In the lab, Mg3Al2Si3O12 (Ia-3d) shows a shear modulus of 92 GPa (pyrope garnet), a Poisson's ratio of 0.27 (pyrope, 298 K), a C11 of 296 GPa (pyrope, single crystal, 298 K, adiabatic) and a C12 of 111 GPa (pyrope, single crystal, 298 K, adiabatic). At the AM05 level, pyrope (Mg₃Al₂Si₃O₁₂) shows an isotropic shear modulus of 86.1 GPa, an isotropic Young's modulus of 219 GPa, an isotropic Poisson's ratio of 0.273, an elastic constant C11 of 278 GPa, an elastic constant C12 of 103 GPa and an elastic constant C13 of 103 GPa.
At the vdW-DF2 level, In2 Mg1 S4 (Imma) shows a lattice constant a of 7.876 Å, a lattice constant b of 7.815 Å and a lattice constant c of 11.029 Å.
At the HSE06+D3 level, monoclinic KLuW₂O₈ shows a highest phonon at Γ with LO-TO splitting of 979 cm⁻¹.
Measurements on Cs2 Ge3 Te8 Zn1 (P212121) find a band gap of 1.07 eV (orthorhombic). At the G₀W₀@r2SCAN level, Cs2 Ge3 Te8 Zn1 (P2₁2₁2₁) (geometry from r2SCAN plus rVV10 nonlocal correlation) shows a calculated band gap of 1.40 eV.
At the PBE+D3 level, Eu1 P2 Zn2 (P-3m1) shows an energy of formation of -0.77 eV/atom.
In experiments on La1 O4 P1 (P21/c), the optical gap is 8.0 eV (host exciton creation energy near 10 K). At the r2SCAN0 level, La1 O4 P1 (P2₁/c) shows a calculated least direct gap of 8.85 eV.
At the r2SCAN+D3 level, L12 NbRh₃ shows an energy of formation of -0.58 eV/atom.
In the lab, LiCl (Fm-3m) shows a highest zone-centre phonon of 201 cm⁻¹ (film, far-infrared transmission). According to SCAN, B1 LiCl (remark: without LO-TO splitting) has a top optical phonon of 199 cm-1.
According to PBE0, cubic Laves phase HfZn₂ has an energy of formation of -0.23 eV/atom.
In experiments on AuSn (P63/mmc), a = 4.32 Å (NiAs type). At the r2SCAN level, δ-AuSn shows a lattice constant a of 4.355 Å and a lattice constant c of 5.602 Å.
Experimentally, GdPd (Cmcm) has a = 3.736, b = 10.55, c = 4.548 Å (diffraction, on the paper's own axes). At the LAK level, GdPd (Cmcm) shows a lattice constant a of 3.818 Å, a lattice constant b of 11.030 Å and a lattice constant c of 4.627 Å.
At the r2SCAN level, Br5 Rb1 Sn2 (I4/mcm) shows an energy of formation of -1.16 eV/atom.